Calculated properties

When eta-AuSn₄ (Ccce) (+2% uniaxial strain along [010]) is calculated with DFT-PBEsol, the atomic volume is 25.0 Å^3/atom. In experiments on unstrained AuSn4 (Aea2), the volume is 24.84 Å³/atom (diffraction).
We ran DFT-r2SCAN on Hg₂Zn₃Te₅ (R3m) and found that its computed minimum direct band gap is 0.521 eV.
When Zr₂TeSe (P6̄m2) is calculated with DFT-PBEsol, the DOS within ~0.2 eV of EF is 0.354 states/eV per atom and the average electron speed at the Fermi level is 3.590 10⁵ m/s.
We ran rev-vdW-DF2 on LaZnGeI (R3̄m) (+2.4% biaxial strain in the (0001) plane) and found that its strain energy is 8.654 meV atom⁻¹ and its average in-plane stress (σxx + σyy)/2 (tensile > 0) is 2.096 GPa.
We ran optB88-vdW on Cd₅HgO₆ (C2/m) (-0.8% biaxial strain in the (001) plane) and found that its DOS within ~0.4 eV of EF is 0.295 states/eV per atom, its strain energy is 1.060 meV atom⁻¹ and its average in-plane stress (σxx + σyy)/2 (tensile > 0) is -1.584 GPa.
When hexalithium uranate (Li₆UO₆) (R3̄m) (+2% uniaxial strain along [1-100]) is calculated with DFT-PBEsol, the lowest zone-center optical phonon frequency (negative if imaginary) is 29.33 cm-1, the relative permittivity εr (electronic contribution, averaged over directions) is 3.208 and the long-wavelength index of refraction (isotropic average) is 1.791.
We ran DFT-PBEsol on cubic perovskite cesium lead tribromide (-0.5% uniaxial strain along [110]) and found that its atomic volume is 40.6 Å^3/atom. Experiment gives unstrained CsPbBr3 (Pm-3m) a volume of 40.45 Å³/atom (diffraction).
When VPd3 (Pm-3m) is calculated with DFT-PBEsol, the formation energy is -0.25 eV/atom.